Calculated properties

crystal  symmetry  case  experimental value  theory  remark  result
O9 Sr3 Ta1 Ti2  #164  neutral Ta_Ti, relative to the pure elements, supercell of 45 atoms  -  MACE-MPA-0 (machine-learned potential)  -  formation enthalpy 1.6 eV
Co4 Cu3 Ru1  #47  -  -  SOGGA  -  DOS near EF (about ±0.4 eV) 1.213 states/eV per atom; spin polarization around the Fermi energy -41.39 %; maximum local spin moment 1.619 μB
Au1 Cu4 Sn1  #216  neutral Vac_Au, relative to the pure elements, supercell of 24 atoms  -  optB88-vdW  doubtful: it includes the strain energy of another functional's geometry  formation enthalpy 0.4 eV
Pd13 Tl9  #164  neutral Vac_Pd (site 3 of 4), calculated in a cell of 44 atoms  -  r2SCAN meta-GGA  -  average outward movement of the atoms coordinating the defect site -0.027 angstrom; maximum atomic displacement in the host lattice 0.098 angstrom
Ca2 Pd9 Sb4  #164  -  -  r2SCAN meta-GGA  -  lattice parameter a 4.507 angstrom; c 16.29 angstrom
Bi2 Hf3 P2 Ti1  #156  -  -  HSE06 hybrid DFT  doubtful: it includes the strain energy of another functional's geometry  E_f -0.9 eV per atom
Al3 Ta2  #43  -  -  DFT-LDA  -  DOS near EF (about ±0.2 eV) 0.586 states/eV per atom
(11-20) In1 N1 Ti2 surface  #160  film 6.1 angstroms in thickness  -  HISS  -  DOS near EF (about ±0.2 eV) 0.358 states/eV per atom
(010) Cu5 Rh1 surface  #12  film 5.4 angstroms in thickness  -  r2SCAN+SOC  -  vacuum work function 4.7 eV
Ag3Cu2Al3  P3m1  neutral Al vacancy (next to 6 Ag and 6 Al), 32-atom cell, from the pure elements  -  PET-OMat-S (machine-learned potential)  -  formation enthalpy 0.6 eV
HfAu4Ga  -  (100) film, about 7 Å thick ({110} on the underlying tetragonal axes), with Ni for the outermost Au  -  r2SCAN meta-GGA  -  vacuum work function 4.2 eV
In3 S4  #141  Al_In (4-fold site), 1-in-12 replacement  -  DFT (PBEsol)  -  substitution energy -1.0 eV
Sn1 Zr3  #63  -  Sn1 Zr3 (Pm-3n): volume = 22.31 Å³/atom (diffraction)  r2SCAN meta-GGA  -  mean atomic volume 22 Å³/atom
(100) γ-TeO₂ surface  -  film 4.3 angstroms in thickness  bulk TeO2 (alpha-TeO2 (paratellurite), P41212): smallest direct gap = 3.79 eV (powder, diffuse reflectance spectroscopy)  DFT (PBEsol)  -  computed lowest direct bandgap 3.473 eV
Ru3CoNiAl5  P4mm  neutral Ru vacancy (next to 8 Al, 1 Co and 5 Ru), 40-atom cell  -  DFT (PBEsol)  -  DOS near EF (about ±0.4 eV) 0.544 states/eV per atom
(10-10) Au2 Mo1 Pd2 surface  #164  film 4.8 angstroms in thickness  -  HSE12s  -  vacuum work function 4.8 eV
ordered Cd₀.₂₅Zn₀.₇₅O  #4  neutral Vac_Cd, calculated in a cell of 32 atoms  Cd0.25Zn0.75O (alloy, P63mc): band gap = 2.46 eV (film, near-band-edge luminescence)  DSH  doubtful  computed max. energy gap near EF 1.714 eV
Cd1 Hg2 S5 Zn2  #160  -  -  r2SCAN meta-GGA  -  CBM effective mass 0.11 m0
Au4 Ti1  #12  Co_Ti, 1-in-6 replacement  -  r2SCAN meta-GGA  -  lattice parameter a 9.199 angstrom; unit cell dimension b 3.983 angstrom; c 6.502 angstrom; mean dopant–neighbour distance over the 12 closest atoms 2.861 angstrom; change in average atomic volume -0.452 %
(010) Be2 Mg1 Te3 surface  #9  film 12.6 angstroms in thickness  -  HSE06 hybrid DFT  -  E_surf 0.4 J/m²
Nb3Al5  P4/mmm  -  -  r2SCAN meta-GGA  -  DOS near EF (about ±0.4 eV) 0.401 states/eV per atom
(100) Fe1 Mn2 Ni1 surface  #119  film 7.0 angstroms in thickness  -  SOGGA  doubtful  magnetic moment 1.4 Bohr magnetons per atom
Cd3 S2 Se1  #31  -  -  HSE06 hybrid DFT  -  computed max. energy gap near EF 1.692 eV; computed energy gap between occupied and unoccupied states 1.692 eV
Ag3 Ga1 In2 Se6  #12  -  -  DFT (PBEsol)  -  avg. distance from In to its 6 NNs 2.779 angstrom; avg. distance from Ga to its 6 NNs 2.655 angstrom
Ag2 Hg1 S4 Si1  #121  In_Hg, 1-in-4 replacement  -  r2SCAN meta-GGA  -  lattice parameter a 5.639 angstrom; c 11.38 angstrom; mean dopant–neighbour distance over the 4 closest atoms 2.626 angstrom; change in average atomic volume 0.905 %
Pt1 Se3 Sn1 Te3 Zr1  #8  -  -  rev-vdW-DF2  doubtful: it includes the strain energy of another functional's geometry  ΔE_mix vs. P3m1 ZrPt₂Se₃Te₃ and P3m1 ZrSn₂Se₃Te₃ -6.761 meV/atom
Ge1 Te1  -  Se_Te in a sheet, 6.25% Se doping  -  DFT-LDA  -  electron affinity 3.6 eV
(110) Ga1 Rh1 Sb1 surface  #216  film 4.3 angstroms in thickness  -  DFT (PBEsol)  -  computed band gap Eg 0.0 eV
(11-20) Br6 Mn1 Rb1 V1 surface  #149  film 13.3 angstroms in thickness  -  vdW-DF-cx  -  computed band gap Eg 0.0 eV
Ba9 In4 N1  #2  neutral Ba_In, calculated in a cell of 28 atoms  -  DFT (PBEsol)  -  DOS near EF (about ±0.4 eV) 0.935 states/eV per atom
Ba3Pd2Ge4  -  (110) film, about 8 Å thick (on the ordered crystal's own axes), with Ni for the outermost Pd  -  rev-vdW-DF2  -  vacuum work function 3.2 eV
La1 Mo2 O8 Rb1  #126  neutral Vac_Mo, calculated in a cell of 24 atoms  -  DFT (PBEsol)  -  computed energy gap between occupied and unoccupied states 0.238 eV